Simulation summary

Q: What does DFT-r2SCAN give for wurtzite ZnO?
A: The theoretical minimum direct band gap is 1.238 eV.
Experiment gives ZnO (P63mc) a band gap of 3.3 eV (hexagonal).

Q: What does DFT-HSE06 give for SiGe5C6 (P31m)?
A: The theoretical minimum direct band gap is 1.278 eV.

Task: estimate the HSE06@PBE result for a (10-10)-oriented NaLi2H3 surface (P-3m1) (d_slab = 7.9 Å).
Answer: theoretical minimum direct band gap 3.622 eV

Q: What does HSE06@PBE give for an atomically thin sheet of orthorhombic GeSe (N = 3 layers)?
A: The theoretical minimum direct band gap is 1.441 eV.
In the lab, GeSe (Pnma) shows a smallest direct gap of 1.52 eV (nanostructure, 4 layers, diffuse reflectance).

Task: estimate the HSE06@PBE result for a (11-20)-oriented Ga2AlSb3 surface (P3m1) (d_slab = 8.6 Å).
Answer: theoretical minimum direct band gap 1.614 eV

Q: What does DFT (LDA) give for a (110) film of InSb (about 9 Å thick, with As for the outermost Sb)?
A: The theoretical minimum direct band gap is 0.622 eV.

Q: What does DFT-PBE give for a (10-10)-oriented wurtzite CuI surface (P6_3mc) (d_slab = 3.7 Å)?
A: The theoretical minimum direct band gap is 1.724 eV.
Experimentally, bulk CuI (sphalerite, F-43m) has a band gap of 2.95 eV (298 K, direct).

Q: What does LDA (VWN) give for an atomically thin sheet of Hf3S3Te2Se (P31m) (thickness 1 layer) (remark: doubtful: the gap is so narrow that the bands may be crossed or inverted)?
A: The theoretical minimum direct band gap is 0.840 eV.

Task: estimate the DFT-HSE06 result for Ga4AlP2As3 (R3m).
Answer: theoretical minimum direct band gap 1.962 eV

Task: estimate the HSE06@PBE result for an atomically thin sheet of HfSSe (P3m1) (thickness 1 layer).
Answer: theoretical minimum direct band gap 2.588 eV

Q: What does HSE06@PBE give for wurtzite ZnTe (P63mc)?
A: The theoretical minimum direct band gap is 2.273 eV.
In the lab, ZnTe (P63mc) shows a band gap of 2.3 eV (nanostructure, micro-photoluminescence of single nanowires at room temperature).

Q: What does HSE06@PBE give for a (11-20)-oriented CdPbSSe surface (R3m) (d_slab = 4.1 Å)?
A: The theoretical minimum direct band gap is 2.954 eV.